Simulation summary

Crystal	Space group	System	Functional	Remark	Result	lab value
Ba$_2$CoAuN$_2$	Pmmm	constrained to the Ba$_2$CoCuN$_2$ lattice	PBEsol	-	density of states within about 0.4 eV of the Fermi level 0.446 states/eV per atom; largest spin moment on one atom 0.523 μB	-
Na$_3$MoO$_4$	I-42m	-	HSE06	-	largest spin moment on one atom 0.700 μB	-
C$_6$H$_4$BCl$_3$N$_2$S	C2/m	-	r2SCAN+D3(BJ)+SOC	doubtful	mean electron effective mass 4.83 electron masses	-
FeIr$_4$Zn$_2$Sn	P4/mmm	-	PBEsol	-	lowest optical phonon at the zone centre (negative if imaginary) 73.88 cm⁻¹	-
MgInSnSb	P4mm	-	SevenNet-l3i5 (machine-learned potential)	without LO-TO splitting	highest zone-center phonon frequency 169 cm⁻¹	-
FePt$_6$Pd	I4/mmm	-	EAM (force field)	-	shear modulus (Hill average) 75.58 GPa; Young's modulus (Hill average) 208.4 GPa; highest zone-centre vibration of the computed cell 199.8 cm⁻¹; Poisson's ratio (Hill average) 0.379; longitudinal speed of sound in a polycrystal 4.492 km/s; transverse speed of sound in a polycrystal 1.984 km/s	-
IrIn$_4$	Im-3m	constrained to the FeIn$_4$ lattice	HSE06	-	theoretical band gap 0.00 eV	-
CSe$_2$	P4$_2$/mnm	under 1.5 GPa pressure	SCAN+rVV10	-	theoretical smallest direct gap 2.001 eV	-
Ti6PdSe2	P-62m	-	HSEsol	-	density of states within about 0.2 eV of the Fermi level 0.324 states/eV per atom	-
BaLa$_2$MgS$_5$	I4/mcm	uniaxial strain ε = +2% along [110]	SCAN0	-	theoretical band gap 3.27 eV	-
MgNb$_2$O$_6$	P-31m	-	GW (G₀W₀@r2SCAN)	-	theoretical band gap 4.89 eV	MgNb2O6 (Pbcn): optical gap 4.2 eV (single crystal, 15 K, optical absorption edge)
C15 ScAl2	Fd-3m	-	PBEsol	-	density 3.078 g/cm³; mean distance to the nearest neighbour 2.815 Å; lattice constant a 7.530 Å; mean distance from the Sc site to its 16 nearest neighbours 3.156 Å	density 3.017 g/cm³ (X-ray density), a = 7.58 Å (Cu2Mg type)
ordered TiBr$_{2.5}$Cl$_{0.5}$	Amm2	-	HSE06+D3	-	theoretical smallest direct gap 1.653 eV	-
LaScAl$_2$O$_6$	P4/mmm	under 6 GPa pressure	HSE06	-	theoretical smallest direct gap 4.141 eV	-
Cd$_2$HgZn$_2$Te$_5$	R3m	ordered R3m structure with 30% unlike-atom pairs	Stillinger-Weber (force field)	-	shear modulus (Hill average) 18.91 GPa; Young's modulus (Hill average) 50.06 GPa; elastic constant C11 79.66 GPa; elastic constant C12 36.13 GPa; elastic constant C13 30.92 GPa; elastic constant C33 72.00 GPa	-
Ba3In2O6	I4/mmm	-1.6% biaxial strain in the (001) plane	PBEsol	-	onset of strong absorption (10 per μm) 3.652 eV; refractive index at 589 nm 2.101; extinction coefficient at 589 nm 0.278; refractive index at 193 nm 2.277; extinction coefficient at 193 nm 1.244	-